Compound & Symmetry & Case & experiment & Method & Remark & Result \\
\hline
LaMnTiGe$_{2}$ & I-4m2 & - & - & GGA-PBEsol & without LO-TO splitting & highest-frequency Γ mode without LO–TO splitting 293 cm-1 \\
ScAgSn & P6$_{3}$mc & Sb$_{Sn}$, substituted fraction x = 1/12 & - & HSE06 & - & substitution energy -0.01 eV \\
Mg5ZnGa4 & P4/mmm & - & - & r²SCAN & - & D(E) averaged from about 0.4 eV below to about 0.4 eV above E$_{F}$ 0.323 states/eV per atom \\
Ba$_{2}$Zn$_{2}$O$_{2}$SeTe (11-20) & P3m1 & 10.5 Å slab & - & GGA-PBEsol & - & surface energy per unit area 0.43 J/m2 \\
V2NbTa2C5 & R-3m & - & - & HSE06 & doubtful: the cells may differ in a second way, such as a distortion that only some of them made, so their differences needn't come from the stated change & D(E) averaged from about 0.4 eV below to about 0.4 eV above E$_{F}$ 0.306 states/eV per atom \\
Fe$_{2}$AlB$_{2}$ MAB phase & - & - & a = 2.917, b = 11.033, c = 2.866 Å (single crystal, 293 K, single-crystal X-ray diffraction, on the paper's own axes) & GGA-PBEsol & - & a 2.891 Å; lattice parameter b 10.99 Å; lattice parameter c 2.794 Å \\
Ba$_{3}$Sr$_{3}$Sn$_{2}$PbGe$_{3}$ & C2 & - & - & TM & doubtful: it includes the strain energy of another functional's geometry & ΔH$_{f}$ -0.67 eV/atom \\
Ag$_{5}$Cu & Cm & - & - & GGA-PBEsol & - & cell volume per atom 15.9 Å3/atom \\